| Crystal | Space group | System | Theory | Remark | Result | experiment |
|---|---|---|---|---|---|---|
| Sn3P4 | P63/m | - | DFT (PBE) | - | density 3.765 g/cm³; mean distance to the nearest neighbour 2.545 Å; lattice constant a 10.88 Å; lattice constant c 4.130 Å; mean distance from the P site to its 3 nearest neighbours 2.562 Å | - |
| half-Heusler SnAuLu | - | 2 GPa | DFT (PBE) | - | lattice constant a 6.608 Å; density 11.29 g/cm³; mean distance to the nearest neighbour 2.862 Å; shortest distance from Au to its first shell of neighbours 2.862 Å; longest distance from Au to its first shell of neighbours 2.862 Å; change in volume -2.207 % | SnAuLu (F-43m) at ambient pressure: a = 6.565 Å (diffraction) |
| PtCoGeSi | P21/m | - | optB88-vdW | - | density of states within about 0.2 eV of the Fermi level 0.220 states/eV per atom | - |
| ZnCl2 | - | freestanding sheet, biaxial in-plane strain ε = +2% | revPBE+D3(BJ) | without LO-TO splitting | highest zone-center phonon 266 cm-1 | - |
| Al4As3Sb | Pmm2 | - | DFT (PBE) | - | transverse speed of sound in a polycrystal 3.162 km/s; elastic Debye temperature 356.4 K | - |
| Mo2S2SeTe | P3m1, no. 156 | - | HSE06@PBE | - | calculated band gap 0.9 eV | - |
| Co6MoTi | P-6m2, no. 187 | - | SevenNet-l3i5 (machine-learned potential) | - | elastic constant C44 55.74 GPa; Poisson's ratio (Hill average) 0.372; longitudinal speed of sound in a polycrystal 5.694 km/s; transverse speed of sound in a polycrystal 2.570 km/s; elastic Debye temperature 382.0 K | - |
| CoSi | Pmmn | - | MS2 | - | magnetic moment 0.3 μB/atom | - |
| FeCoSi4 | Fd-3m | - | r2SCAN meta-GGA | - | calculated band gap 0.0 eV | - |
| ordered MoSe1.25Te0.75 | P3m1, no. 156 | - | PBE+D3(BJ) | - | electron effective mass 0.58 m_e | - |
| SnNa2CAsO7 | P21/m, no. 11 | - | DFT (PBEsol) | - | density of states within about 0.4 eV of the Fermi level 0.151 states/eV per atom | - |
| Li4PCl | R-3m | -1.5% biaxial strain in the (0001) plane | DFT (PBEsol) | - | calculated smallest direct gap 0.643 eV | - |
| NiCo2FeB4 | Amm2, no. 38 | [001] axis strained uniaxially by +1.2% | DFT (PBEsol) | - | longest distance from Fe to its first shell of neighbours 2.099 Å; mean transverse strain -0.378 % | - |
| TlCdAg2 | Pmm2, no. 25 | - | r2SCAN meta-GGA | - | density of states within about 0.2 eV of the Fermi level 0.291 states/eV per atom; mean Fermi velocity 10.51 10⁵ m/s | - |
| Ta | Im-3m | - | PET-MAD-S 1.6 (machine-learned potential) | - | shear modulus (Hill average) 35.75 GPa; Young's modulus (Hill average) 98.62 GPa; elastic constant C11 166.5 GPa; elastic constant C12 121.1 GPa; elastic constant C44 48.48 GPa; Poisson's ratio (Hill average) 0.379 | shear modulus 68.6 GPa (bcc), Young's modulus 186 GPa (bulk), C11 267 GPa (bcc, single crystal, 298 K), C12 161 GPa (bcc), C44 82 GPa (single crystal, 300 K), Poisson's ratio 0.34 (bcc, 298 K) |
| SbVC2 | - | freestanding sheet, biaxial in-plane strain ε = +1.2% | PET-MAD-S 1.6 (machine-learned potential) | without LO-TO splitting | highest zone-center phonon 744 cm-1 | - |
| HfPbO2S | P4/mmm, no. 123 | - | PW91 | - | calculated band gap 1.5 eV | - |
| VN | P-6m2 | on the lattice of TaN | PW91 | - | density of states at the Fermi level 0.147 states/eV per atom | - |
| delafossite GaAgO2 | R-3m, no. 166 | - | PET-MAD-S 1.6 (machine-learned potential) | - | volume 12 Å³/atom | GaAgO2 (Pna21): volume 13.59 Å³/atom (293 K, diffraction) |
| GaInMnO4 | R3m, no. 160 | lattice parameters set to CuInGaO4 values | r2SCAN meta-GGA | doubtful | density of states within about 0.2 eV of the Fermi level 0.062 states/eV per atom; spin polarisation near the Fermi level 76.54 % | - |
| Ti2TaC3 | Immm, no. 71 | - | DFT (PBE) | - | volume 11 Å³/atom | - |
| CuTi | P63/mmc, no. 194 | - | DFT (PBEsol) | - | formation energy 0.1 eV/atom | CuTi (P4/nmm): formation enthalpy -19.2 kJ/mol (powder, high-temperature calorimetry) |
| double perovskite ZrLa2MgO6 | - | [100] axis strained uniaxially by +0.75% | DFT (PBEsol) | - | lattice constant a 5.678 Å; lattice constant b 5.747 Å; lattice constant c 9.802 Å; density 6.210 g/cm³; mean distance to the nearest neighbour 2.146 Å; shortest distance from Zr to its first shell of neighbours 2.083 Å | - |
| SnVS4 | P2/m, no. 10 | [001] axis strained uniaxially by -0.8% | r2SCAN meta-GGA | - | magnetic moment 0.2 μB/atom | - |
| Nb4BPTe2 | P-3m1, no. 164 | - | SevenNet-l3i5 (machine-learned potential) | - | elastic constant C44 45.12 GPa | - |
| Sb4Se3Te3 | - | sheet, +4.5% biaxial strain in its plane | DFT (PBEsol) | doubtful: the gap is so narrow that the bands may be inverted | hole mass (harmonic mean over directions) 0.495 m_e | - |
| InTi | P4/mmm, no. 123 | - | DFT-LDA | - | density of states within about 0.2 eV of the Fermi level 0.882 states/eV per atom; mean Fermi velocity 3.429 10⁵ m/s | - |
| Sn2Zn2Ba | P4/nmm, no. 129 | -1% (001) biaxial strain | PET-OMat-S (machine-learned potential) | - | energy relative to the unstrained cell 0.808 meV/atom; mean in-plane stress, positive in tension -0.491 GPa | - |
| IrCo3Si4 | R3, no. 146 | - | optB88-vdW | doubtful: it includes the strain energy of another functional's geometry | formation energy -0.5 eV/atom | - |
| Be2BiI | P3m1 | - | r2SCAN+D3(BJ) | - | volume 27 Å³/atom | - |
| ZrLi2TeO6 | R3, no. 146 | +1.6% (0001) biaxial strain | SevenNet-0 (machine-learned potential) | - | energy relative to the unstrained cell 3.590 meV/atom; mean in-plane stress, positive in tension 3.149 GPa | - |
| Hf2Pd | Fm-3m, no. 225 | - | rev-vdW-DF2 | without LO-TO splitting | highest zone-center phonon 150 cm-1 | - |